Calculated properties

CuSn4 (Ccce) by WC → calculated band gap 0.00 eV
(100)-oriented PbFCl-type BaFCl surface, 8.9 Å film by PBE → calculated band gap 5.14 eV
(11-20)-oriented HgCdTe2 surface (No. 156), 4.6 Å film by PBEsol → calculated band gap 1.95 eV
(100)-oriented GeSc2Se2Te2 surface (No. 44), 5.7 Å film by HSE03 → calculated band gap 1.13 eV
(101)-oriented Bi2O2Se surface (No. 139), 11.2 Å film by r²SCAN → calculated band gap 1.66 eV
Ge2SnN4 (No. 122) by PBEsol → calculated band gap 0.76 eV
FeMnSSe (No. 25), 2D sheet, 2 layers by r²SCAN → calculated band gap 0.00 eV
(10-11)-oriented rh-In2O3 surface, 9.2 Å film by PBE0@PBE → calculated band gap 2.94 eV; vs experimental value: bulk In2O3 (corundum (α), R-3c): optical gap = 3.7 eV
InTe (No. 194), 2D sheet, 3 layers by HSE06 → calculated band gap 1.25 eV; vs experimental value: InTe (P63/mmc): band gap = 1.8 eV (film, 2 layers, scanning tunnelling spectroscopy)
(11-20)-oriented Zn2SSe surface (No. 160), 5.8 Å film by PBEsol → calculated band gap 2.09 eV
CdI2-type VTe2 by PBE+D3(BJ) → calculated band gap 0.00 eV
HfZrO4 (No. 119) by SCAN → calculated band gap 4.55 eV
(100)-oriented YCeAg2Se4 surface (No. 12), 12.3 Å film by PBEsol (remark: doubtful: the gap is so narrow that the bands may be crossed or inverted) → calculated band gap 0.04 eV
(110)-oriented diamond-cubic Ge surface, 6.0 Å film, hydrogen-capped by PBE → calculated band gap 1.13 eV
(11-20)-oriented CdSiCS surface (No. 156), 10.0 Å film by HSE06 → calculated band gap 1.67 eV
Zn2CdSSe2 (No. 156) by HSE06 → calculated band gap 2.35 eV
(110)-oriented CaC2-I surface (No. 139), 13.5 Å film by r²SCAN → calculated band gap 1.79 eV
Tl3Th, (111) slab, about 11 Å thick, with Lu for the outermost Th by PBEsol → calculated band gap 0.00 eV
NiCo2VSi2 (No. 11) by r²SCAN → calculated band gap 0.00 eV
(11-20)-oriented AlGaIn3P5 surface (No. 160), 4.0 Å film by HSE03 → calculated band gap 2.47 eV
Ru2P (Fm-3m), (111) surface, 9.5 Å film by r²SCAN → calculated band gap 0.00 eV
(11-20)-oriented Bi2Mg2Ca surface (No. 164), 4.8 Å film by PBE → calculated band gap 1.24 eV
Hf3SnSe8 (P-3m1), sheet, 2 layers by PBEsol → calculated band gap 0.00 eV
beta-Zn2P2O7 by r²SCAN → calculated band gap 4.24 eV